Calculated properties

HSE run on RbMg4Sb3 in P4/mmm finished: electron effective mass = 0.36 m_e
r²SCAN run on BaAs in P-6m2 finished: electron effective mass = 0.20 m_e
HSE06+D3(BJ) run on C9H3I2NO2S in C2/c (remark: doubtful) finished: electron effective mass = 5.11 m_e
rVV10 run on C10H12N2 in P21/c, at 1.5 GPa finished: electron effective mass = 1.26 m_e
MS0 run on Ba2N6BrF in Pm finished: electron effective mass = 0.95 m_e
GGA-PBEsol run on WMoS3Se, sheet finished: electron effective mass = 0.45 m_e
r²SCAN run on MgHg2S3 in Cc finished: electron effective mass = 0.14 m_e
r²SCAN run on In3GaAl2N6 in Cm finished: electron effective mass = 0.15 m_e
r2SCAN+rVV10 run on Ge2N2O in Imm2, (100) in-plane biaxial strain of +1% finished: electron effective mass = 0.32 m_e
GLLB-SC run on PbFI, sheet finished: electron effective mass = 0.34 m_e
r²SCAN run on 9R-zinc monosulfide finished: electron effective mass = 0.20 m_e [experiment: ZnS (F-43m): electron mass = 0.2 m_e (infrared cyclotron resonance in pulsed fields)]
GGA-PBEsol run on delafossite copper indium oxide in R-3m, applied [0001]–[11-20] shear of +2.25% finished: electron effective mass = 0.50 m_e
r²SCAN run on Pb2CdSn3S6 in C2/m (remark: doubtful) finished: electron effective mass = 0.19 m_e
r2SCAN+D3(BJ) run on monoclinic benzene (C6H6) in P21/c finished: electron effective mass = 1.42 m_e
SCAN run on krypton in Fm-3m, (111) in-plane biaxial strain of +1% finished: electron effective mass = 0.53 m_e [experiment: unstrained Kr (solid, Fm-3m): electron mass = 0.5 m_e (from Wannier series of methyl iodide impurity, impurity absorption spectra)]
rVV10 run on Mg2CdZnTe4 in Cm finished: electron effective mass = 0.10 m_e